DFT results

When monoclinic Cu2S3Si is calculated with HSE06 hybrid DFT, the net magnetic moment μ is 0.00 Bohr magnetons per atom.
We ran HSE06 hybrid DFT on CaLi2O4Ti in Pnma, No. 62 and found that its calculated electronic band gap is 6.47 eV.
We ran r2SCAN meta-GGA on Al2Ga6N10NaTa in R3m, No. 160 and found that its net magnetic moment μ is 0.00 Bohr magnetons per atom.
When Cs3LiSi4 in P63mc, No. 186 is calculated with r2SCAN meta-GGA, the net magnetic moment μ is 0.00 Bohr magnetons per atom.
We ran r²SCAN+rVV10 on S12Sn5Tl4 in P-1, No. 2 and found that its shear elastic modulus is 15 GPa and its Young's modulus is 38 GPa.
When Bi18KLa4Ti12 in Fmm2, No. 42 is calculated with r²SCAN+rVV10 (remark: the magnetic order is undecided), the net magnetic moment μ is 0.03 Bohr magnetons per atom.
We ran r2SCAN meta-GGA on Hf5SnN8 in C2/m and found that its density ρ is 10.16 g cm⁻³, its signed distance to the hull of all other phases (positive above) is 80 meV per atom and its atomization energy per atom is 6.73 eV/atom.
We ran r2SCAN meta-GGA on CsMn2NbO24Si8W in P2, No. 3 (remark: the magnetic order is undecided) and found that its largest atomic magnetic moment is 4.11 Bohr magnetons, its saturation magnetization is 0.00 T and its energy advantage of parallel spin alignment over the best alternative arrangement is 0.0 meV per magnetic atom.
When AlCuLiMg in I-4m2, No. 119 is calculated with r2SCAN meta-GGA, the bulk modulus B0 is 71 GPa.
We ran r2SCAN meta-GGA on BaO3Ti in P63/mmc, No. 194 and found that its density ρ is 5.70 g cm⁻³, its signed distance to the hull of all other phases (positive above) is 33 meV per atom and its atomization energy per atom is 6.42 eV/atom. Measurements on BaO3Ti (P4mm) find a density of 5800 kg/m³ (literature input to plate model).
When the (101) surface of AgPb3F8 in P4/mbm is calculated with HSE06, as a correction to r²SCAN+rVV10 (remark: edges about 0.3 eV deeper on a face of like energy), the ionisation potential at the HSE06 level is 7.24 eV and the E_vac − E_CBM (HSE06, most stable face) is 4.58 eV.
When GeIn2Li2Se6 in Cc, No. 9 is calculated with r²SCAN+rVV10, the volume per atom is 25.8 Å^3/atom. As measured, it has a volume of 25.68 Å³/atom (296 K, diffraction).